First-principles data

| Crystal | Space group | Case | Method | Remark | Volume [Å³ per atom] | expt. |
|---|---|---|---|---|---|---|
| TaMo3S8 | Imm2, orthorhombic | +3% (010) biaxial strain | GFN1-xTB (tight binding) | doubtful: it relaxed to a cell whose proportions differ from the given one's by over 8% | 18 | - |
| ScGaN2 | C2/m, monoclinic | - | PBE | - | 11 | - |
| Mg2SnGeO6 | Cm, monoclinic | -1.6% (100) biaxial strain | PBEsol | - | 12 | - |
| SnZn3Ti4O12 | Im-3, cubic | - | PBEsol | - | 10 | - |
| ZrSn3S4Se4 | P3m1, trigonal | - | PBE+D3(BJ) | - | 24 | - |
| ScB4N5 | R3m, rhombohedral | - | MACE-MPA-0 (machine-learned potential) | - | 7 | - |
| Ti2HgO2 | P4mm, tetragonal | - | r2SCAN | doubtful: it relaxed to a cell whose proportions differ from the given one's by over 8% | 16 | - |
| Ag5CuGaSn | Pmm2 | -0.75% uniaxial strain along [100] | CHGNet 0.3.0 (machine-learned potential) | - | 18 | - |
| NbWO5 | Pm, monoclinic | pressure: 12 GPa | PBE | - | 13 | - |
| rock-salt titanium monocarbide | Fm-3m, cubic | pressure: 2 GPa | LDA | - | 10 | TiC (Fm-3m) at ambient pressure: volume = 10.13 Å³/atom (diffraction) |
| GeBi2S2Te2 | I-4m2, tetragonal | pressure: 4 GPa | MACE-MPA-0 (machine-learned potential) | - | 28 | - |
| WPCl | P-6m2, hexagonal | pressure: 1 GPa | LDA | - | 16 | - |